Simulation summary

| Formula | Symmetry | Case | experiment | Method | Remark | Result |
|---|---|---|---|---|---|---|
| Mg2ZnO3 | P-3m1 | - | - | DFT-LDA | - | direction-averaged hole mass mh (harmonic mean) 1.069 m₀ |
| Co3Ge2 | P-6m2 | - | - | DFT (PBEsol) | - | mass density 8.589 g/cm^3; average nearest-neighbor distance 2.303 Å; lattice parameter along the a axis 3.872 Å; unit cell dimension c 4.796 Å; mean bond length between the Co site and its 11 nearest neighbours 2.491 Å |
| ordered Ta0.8Nb0.2C | P-6m2 | - | - | r2SCAN meta-GGA | without LO-TO splitting | top zone-centre optical mode 661 cm⁻¹ |
| MnFeCo2 | P4/mmm | - | - | DFT (PBE) | - | V/N 11.7 Å3/atom |
| W2SeTe3 | - | sheet, +1.5% uniaxial strain in its plane, at right angles to a shortest lattice vector | - | HSE06@PBE | - | calculated direct gap Eg,dir 1.603 eV |
| Mo3ReS8 | Pmm2 | -4.5% biaxial strain in the (010) plane | - | optB86b-vdW | doubtful: the average over energy may be far from the value at the Fermi level itself, and can even change the other way | DOS near EF (about ±0.4 eV) 0.213 states/eV per atom |
| ordered Ge0.25Si0.75O2 | P3 | - | - | PW91 | - | electron effective mass 1.31 m₀ |
| BiSb3Se2Te3S | Cm | +2.4% shear strain between [010] and [100] | - | HSE06@PBE | - | calculated Eg 0.00 eV |
| Li3Ag3Sn2 | R3m | +1% uniaxial strain along [1-100] | - | DFT (PBE) | - | DOS near EF (about ±0.2 eV) 0.261 states/eV per atom; elastic strain energy -0.263 meV atom⁻¹; axial stress under uniaxial loading (tensile positive) -0.140 GPa |
| Pb3ZrNb2O9 | P4/mmm | +2% biaxial strain in the (001) plane | - | r2SCAN meta-GGA | - | lattice parameter along the a axis 4.172 Å; unit cell dimension c 12.15 Å; mass density 8.186 g/cm^3; average nearest-neighbor distance 2.217 Å; minimum first-shell coordination distance d_min of Zr 2.085 Å; longest center-to-vertex distance in the Zr coordination polyhedron 2.086 Å |
| YSc5N6 | Pmmm | -3% biaxial strain in the (001) plane | - | r2SCAN meta-GGA | doubtful: the gap is so narrow that the bands may be crossed or inverted | calculated Eg 0.14 eV |
| ordered CuGa0.5In0.5Se2 | I-4 | -1.2% biaxial strain in the (001) plane | - | PET-OMat-S (machine-learned potential) | - | elastic strain energy 1.402 meV atom⁻¹; half-trace of the in-plane stress tensor (compression negative) -0.783 GPa |
| ordered Mg0.75Cd0.125Zn0.125O | P4/mmm | +1% uniaxial strain along [001] | - | DFT (PBEsol) | doubtful | direction-averaged hole mass mh (harmonic mean) 0.632 m₀ |
| ordered Mg0.4Cd0.2Hg0.4Se | I-4m2 | - | - | DFT-LDA | - | V/N 26.9 Å3/atom |
| cubic perovskite BaRuO3 | Pm-3m | - | a = 4.006 Å (powder X-ray diffraction) | DFT (PBEsol) | - | mass density 7.570 g/cm^3; average nearest-neighbor distance 2.152 Å; lattice parameter along the a axis 3.975 Å; mean bond length between the Ba site and its 5 nearest neighbours 2.811 Å |
| WSSe | - | 2D sheet | - | HSE06@PBE | - | E_vac − E_VBM 5.51 eV |
| LaRu3As2 | P6/mmm | +0.8% biaxial strain in the (0001) plane | - | DFT (PBEsol) | doubtful | elastic strain energy 1.616 meV atom⁻¹ |
| Cs2InCuO2 | C2/m | on the lattice of Cs2AgCuO2 | - | HSE06 hybrid DFT | - | calculated Eg 0.00 eV |
| W2CrO9 | Cmmm | on the lattice of W2MoO9 | - | DFT (PBEsol) | - | average nearest-neighbor distance 1.879 Å; mean bond length between the Cr site and its 6 nearest neighbours 1.863 Å |
| 2H-Ag | - | -3.6% biaxial strain in the (0001) plane, other dimensions held | - | r2SCAN meta-GGA | without LO-TO splitting | top zone-centre optical mode 187 cm⁻¹ |
| In2PbP2 | Cmcm | -0.8% uniaxial strain along [100] | - | DFT (PBEsol) | - | elastic strain energy 0.686 meV atom⁻¹; axial stress under uniaxial loading (tensile positive) -1.016 GPa |
| In6NP3Sb2 | P3m1 | -2.4% uniaxial strain along [1-100], other dimensions held | - | r2SCAN meta-GGA | - | average nearest-neighbor distance 2.498 Å; minimum first-shell coordination distance d_min of P 2.504 Å; longest center-to-vertex distance in the P coordination polyhedron 2.586 Å |
| CoAl | Pm-3m | on the lattice of RuAl | unstrained CoAl (Pm-3m): Debye temperature = 630 K (calorimetric, adiabatic low-temperature calorimetry) | r2SCAN meta-GGA | - | Debye temperature (elastic) 444.6 K |
| cubic PbZrO3 | - | started as Pmmm | - | SevenNet-l3i5 (machine-learned potential) | - | E_form -2.38 eV atom⁻¹ |